First-principles data

MS2 gives Hf3Mo3Sn2 [R32] (+2.4% biaxial strain in the (11-20) plane) a near-Fermi-level density of states (DOS, window half-width ≈ 0.2 eV) of 0.977 states/eV per atom.
DFT-r2SCAN gives K$_3$Na$_3$NiO$_4$ [#186] a magnetic moment per atom of 0.2 μB/atom.
DFT (LDA) predicts that CdSnS2 [P-6m2] has an E$_f$ of -0.3 eV/atom.
DFT-PBEsol gives ordered AlP$_{0.4}$As$_{0.6}$ [#160] a polycrystalline transverse sound velocity of 3.619 km s⁻¹ and a Debye temperature (elastic) of 428.7 K.
DFT-PBEsol gives CdIn2Se4 [P-42m] (+2.25% shear strain between [110] and [001]) a strain energy per atom of 0.966 meV atom⁻¹ and a shear stress component of 0.488 GPa.
DFT (LDA) predicts that Hf$_2$CTa [#44] has a near-Fermi-level density of states (DOS, window half-width ≈ 0.2 eV) of 0.783 states/eV per atom and an average Fermi velocity of 2.794 10⁵ m/s.
DFT-PBEsol predicts that B5N2P3 [Imm2] has an electron band mass of 0.33 mₑ.
As measured, unstrained MoAl5 (P6322) has a volume of 15.43 Å³/atom (diffraction). DFT-PBEsol predicts that MoAl$_5$ [#182] (-2% axial strain in the [0001] direction) has a volume per atom of 15 Å³/atom.
DFT-PBEsol predicts that Pb$_2$SnS$_2$Te [#71] (-3% (001) biaxial strain) has a maximum distance from Sn to its first-shell neighbors of 2.933 angstrom and an out-of-plane strain ε$_⊥$ for the (001) orientation of 2.317 %.
DFT (LDA) gives ordered NiGe$_{0.5}$Si$_{0.5}$ [#25] a volume per atom of 12 Å³/atom.
PW91 predicts that Ba2ZrTiO6 [P4/mmm] (+2% biaxial strain in the (001) plane, other dimensions held) has an electron band mass of 0.68 mₑ.
DFT-PBE predicts that CrWN$_2$ [#25] (remark: doubtful) has a volume per atom of 9 Å³/atom.